Simulation summary

C (Fd-3m) by revTPSS → bulk modulus B 440 GPa [experiment: bulk modulus 442 GPa (diamond, isothermal)]
NNd (Fm-3m) by DFT (PBE) → cell volume per atom 17.2 Å^3/atom [experiment: volume 16.58 Å³/atom (diffraction)]
MnPS3 (C2/m) by optB86b-vdW → spin magnetic moment of Mn 4.14 μ_B [experiment: ordered moment 4.43 μB (monoclinic layered, antiferromagnetic, for Mn, neutron powder diffraction)]
ordered In0.5Al0.5P (I-42d) by r2SCAN meta-GGA → cell volume per atom 22.9 Å^3/atom
D023 HfAl3 (I4/mmm) by vdW-DF2 → lattice parameter along the a axis 4.038 angstrom, c 17.409 angstrom [experiment: a = 3.988, c = 17.157 Å (diffraction)]
Fe2P-type GePd2 by r2SCAN-L → magnetic moment per atom 0.00 μ_B/atom
scheelite-type CaMoO4 (I41/a) by PBE+U (remark: the highest polar mode's) → Γ-point TO mode frequency 773 cm⁻¹
NH4Cl (P-43m) by B3LYP → cell volume per atom 10.1 Å^3/atom
rock-salt CNb by PBE+D3 → single-crystal elastic constant C33 718 GPa, single-crystal elastic constant C44 175 GPa, single-crystal elastic constant C66 175 GPa [experiment: C44 150 GPa (rock salt, single crystal)]
Na2Te (Fm-3m) by vdW-DF3-opt2 → enthalpy of formation -0.93 eV per atom [experiment: formation enthalpy -343.2 kJ/mol]
CaTe2O5 (P21/c) by DFT-LDA → theoretical Eg 3.04 eV
Mg2Si (Fm-3m) by vdW-DF2 → single-crystal elastic constant C33 109 GPa, single-crystal elastic constant C44 42.2 GPa, single-crystal elastic constant C66 42.2 GPa [experiment: C44 46.4 GPa]
villiaumite (FNa) by DFT (PBE) → electronic dielectric constant 1.86 [experiment: electronic permittivity 1.74 (rocksalt, long-wavelength electronic)]
BLi2Pt3 (P4332) by DFT (PBEsol) → enthalpy of formation -0.55 eV per atom
malayaite (CaO5SiSn) by HSE06, corrected for spin-orbit coupling → theoretical minimum direct energy gap 5.46 eV
CuSiO3·H2O dioptase by r2SCAN0 → enthalpy of formation -1.81 eV per atom [experiment: formation enthalpy -1.761 eV/atom (dioptase)]
Cl7Nb3Se5 (P21/m) by revPBE (remark: it relaxed far from the starting structure) → lattice parameter along the a axis 11.027 angstrom, lattice constant b 12.746 angstrom, c 9.739 angstrom, unit cell parameter beta 97.12 °
sulvanite Cu3S4V, single point on the r2SCAN geometry by an optimally tuned hybrid with spin-orbit coupling → theoretical minimum direct energy gap 2.55 eV
B11 AgZr (P4/nmm) by r2SCAN+D3 → cell volume per atom 19.6 Å^3/atom [experiment: volume 19.85 Å³/atom (diffraction)]
Co2GeMn (Fm-3m) by rev-vdW-DF2 → spin magnetic moment of Co 1.02 μ_B, spin magnetic moment of Mn 2.95 μ_B [experiment: ordered moment 0.75 μB (for Co, spin moment, neutron scattering), ordered moment 3.61 μB (for Mn, spin moment, neutron scattering)]
elpasolite Cl6Cs2FeNa by RPBE → spin magnetic moment of Fe 3.91 μ_B [experiment: ordered moment 3.4 μB (for Fe, 1.5 K, neutron powder diffraction)]
B1 ClK by HSEsol → ε(0) 5.0 [experiment: static permittivity 4.8 (293 K, 1 MHz to 10 GHz)]
demicheleite-(Br) (BiBrS) by r2SCAN meta-GGA → atomization energy per atom 2.83 eV per atom
Ni3Sn4 (C2/m) by r2SCANh → bulk modulus B 118 GPa
BiCu3S3 (P212121) by B3LYP (remark: without LO-TO splitting) → highest Γ-point phonon frequency 327 cm⁻¹ [experiment: BiCu3S3 (P212121): highest zone-centre phonon 331 cm⁻¹ (film, Raman)]
ThO2 (Fm-3m) by MS2 → cell volume per atom 14.4 Å^3/atom [experiment: volume 14.63 Å³/atom (diffraction)]
barite-type BaCrO4 by revPBE+D3 → bulk modulus B 45 GPa [experiment: bulk modulus 53 GPa]
cyanospinel C4K2N4Zn by revTPSS → lattice parameter along the a axis 12.687 angstrom [experiment: a = 12.54 Å (spinel)]
berthierite (FeS4Sb2) by optB88-vdW → spin magnetic moment of Fe 0.00 μ_B
Ca3Cr2O12Si3 (Ia-3d) by RPBE → cell volume per atom 11.5 Å^3/atom [experiment: volume 10.79 Å³/atom (diffraction)]
Ba2SmInSe5 (Cmc21) by revPBE+D3 → lattice parameter along the a axis 4.279 angstrom, lattice constant b 18.667 angstrom, c 13.212 angstrom [experiment: a = 4.287, b = 18.805, c = 13.25 Å (153 K, diffraction, on the paper's own axes)]
Ca2H2Mg5O24Si8 (C2/m) by RPBE → theoretical Eg 4.87 eV